Calculated properties

We ran rev-vdW-DF2 on ordered Sr<sub>0.5</sub>Ca<sub>0.5</sub>Br<sub>2</sub> [P4/nmm] (with the lattice vectors of SrPbBr<sub>4</sub>) and found that its calculated lowest direct bandgap is 2.975 eV. We ran GW (G0W0 from PBE) on half-Heusler VRuSb and found that its calculated lowest direct bandgap is 1.402 eV. In experiments on BaSrTi2O6 (alloy, Pm-3m), the smallest direct gap is 3.96 eV (film, optical transmittance). When BaSrTi<sub>2</sub>O<sub>6</sub> [Fm-3m] is calculated with HSE, the calculated lowest direct bandgap is 3.248 eV. When GeSi7 [Cm] is calculated with HSE, the calculated lowest direct bandgap is 1.552 eV. We ran r²SCAN on RuFeS4 [P2/m] (+1.5% biaxial strain in the (010) plane) and found that its calculated lowest direct bandgap is 1.405 eV. We ran HSE06@PBE on AlInO<sub>3</sub> [R3c] (at p = 15 GPa) and found that its calculated lowest direct bandgap is 4.118 eV. As measured, GaP (F-43m) has a smallest direct gap of 2.8 eV. We ran HSE06@PBE on GaP [P6<sub>3</sub>/mmc] and found that its calculated lowest direct bandgap is 1.513 eV. We ran HSE on SiC<sub>3</sub> [P-4m2] and found that its calculated lowest direct bandgap is 2.813 eV. When Mg2Cd2S3Se [Cmmm] (-1% biaxial strain in the (010) plane) is calculated with HSE03, the calculated lowest direct bandgap is 0.834 eV. We ran HSE06@PBE on Tl2ZnI4 [P21] and found that its calculated lowest direct bandgap is 3.702 eV. When Y2ScGaAlN5 [Cm] (+1.5% uniaxial strain along [100]) is calculated with B3LYP, the calculated lowest direct bandgap is 2.937 eV. When Ga<sub>4</sub>NPAs<sub>2</sub> [I-4] ((001) in-plane biaxial strain of +2%) is calculated with HSE06@PBE, the calculated lowest direct bandgap is 0.954 eV.